DFT results

TbTaO4 [P2/c]; HSE06 (remark: 4f levels left out); calculated bandgap energy 5.72 eV; vs lab value: TbTaO4 (C2/c): band gap 4.0 eV (optical transmittance)
β-BiO4Ta(0 0 1) surface; r²SCAN+rVV10 (remark: about 0.5 eV more on a face of like energy); electron affinity (semilocal DFT) 3.00 eV; VBM depth below vacuum (semi-local functional) 6.29 eV
orthorhombic PdTe4 [Pmna]; r²SCAN; average volume per atom 29.1 Å^3/atom
tetragonal Ir5Sc3Si2(2 1 1) surface [P4/mbm]; r²SCAN; surface energy per unit area 2.06 J/m^2
tetragonal CdS2Zn [P-4m2]; the study of doping limits (r²SCAN, against HSE06's band edges); n-type doping limit below the CBM -0.41 eV; p-type dopability limit above the valence band edge -0.08 eV; max(n-type doping limit below CBM, p-type doping limit above VBM) -0.08 eV
tetragonal CuNaTe2 [P4/nmm]; r²SCAN; net spin moment 0.00 Bohr magnetons per atom
AlTe [P63/mmc]; optB86b-vdW; ΔE_f -0.37 eV per atom
rhombohedral NaSe8Zr4 [R-3m]; r²SCAN+rVV10; ρ 4.97 g/cm^3; energy above the lowest-energy combination of other phases -2 meV/atom; E_coh per atom 5.16 eV per atom; density of states at the Fermi energy 0.36 per eV per atom
3R-NbS2 [R3m]; r²SCAN+rVV10; net spin moment 0.00 Bohr magnetons per atom
Al2GeS [I-42d], neutral S vacancy, S-rich; r²SCAN+rVV10; energy of formation 4.30 eV
monoclinic AsFeO4(0 1 1) surface [P21/c]; r²SCAN+rVV10 (remark: about 0.6 eV less on a face of like energy); electron affinity (semilocal DFT) 6.24 eV; VBM depth below vacuum (semi-local functional) 8.42 eV
orthorhombic CuS2 [Pnnm]; r²SCAN; average volume per atom 16.4 Å^3/atom; vs lab value: CuS2 (P21): volume 15.46 Å³/atom (293 K, diffraction)
orthorhombic CsInTe [Pnma]; r²SCAN+rVV10; average surface energy of the equilibrium crystal shape 0.25 J/m^2; area fraction of the dominant facet family in the Wulff shape 38 %; flatness of the Wulff polyhedron 1.054; Wulff shape elongation 1.14; particle sphericity from the Wulff construction 0.94; formation energy of a 5-nanometer particle -0.718 eV per atom
tetragonal Dy4Hg [I4/mmm]; r²SCAN; modulus of rigidity 25 GPa; modulus of elasticity 65 GPa
cubic Co3Fe(1 1 1) surface [Pm-3m]; r²SCAN; vacuum work function 5.15 eV
MgCdS2 [P-4m2], Tl on Cd's site; r²SCAN, against HSE06's band edges; defect donor level below the conduction band edge 1.06 eV; acceptor level above the VBM 2.47 eV; deepest defect level measured from the nearest band edge 1.06 eV
Mg2Zr5O12 [P-1]; r²SCAN; modulus of rigidity 76 GPa; modulus of elasticity 200 GPa
A15 Nb3Pt [Pm-3n], no spin; r²SCAN+rVV10; average volume per atom 17.1 Å^3/atom; vs lab value: Nb3Pt (Pm-3n): volume 17.13 Å³/atom (diffraction)
tetragonal Rh4SmSn6 [I-42m]; r²SCAN; ΔE_f -0.61 eV per atom
Mg3ZnTe4 [I-42m]; HSE06; calculated minimum vertical gap between the valence and conduction bands 2.98 eV; calculated band gap including spin-orbit coupling 2.69 eV
tetragonal Pd40Sn8TaY7 [I4/mmm]; PBEsol; B_0 148 GPa
orthorhombic Ca2CeO4 [Pbam]; HSE06; calculated minimum vertical gap between the valence and conduction bands 4.17 eV; calculated band gap including spin-orbit coupling 3.99 eV
tetragonal KLaO4Zr [P4/nmm]; G0W0@r²SCAN; calculated G0W0 band gap 6.10 eV
GaAl(PO4)2 [C2]; r²SCAN; calculated bandgap energy 5.71 eV
monoclinic In2Li2S6Si [Cc]; r²SCAN+rVV10; average volume per atom 21.8 Å^3/atom; vs lab value: volume 21.87 Å³/atom (296 K, diffraction)
orthorhombic Mn4NdSi2 [Cmmm]; r²SCAN (remark: 4f moments left out); maximum magnetic moment on an individual atom 3.71 μB; μ_0M 0.00 T; absolute value of the spin polarization at E_F 0.00 %
rhombohedral InPd3Se2Sn [R-3m]; r²SCAN+rVV10; average volume per atom 19.6 Å^3/atom
cubic F48Gd7InV8 [Fm-3m]; r²SCAN+U; ρ 3.71 g/cm^3; energy above the lowest-energy combination of other phases 67 meV/atom
MgAl2Ge2 [P-3m1], (10-12) surface; r²SCAN; surface energy per unit area 0.71 J/m^2
rhombohedral I6K2O18Pt(10-11) surface [R-3], on: cation; r²SCAN; CO adsorption energy at a metal or metalloid cation site -0.18 eV; H2O adsorption energy at a metal or metalloid cation site -0.79 eV; ΔΔE_ads(CO − H2O) at a metal/metalloid ion site 0.60 eV
monoclinic C3Mo2Nb2 [C2/m]; r²SCAN; modulus of rigidity 124 GPa; modulus of elasticity 314 GPa
monoclinic Na2Pb2S3(3 1 -1) surface [C2/m]; r²SCAN+rVV10; surface energy per unit area 0.26 J/m^2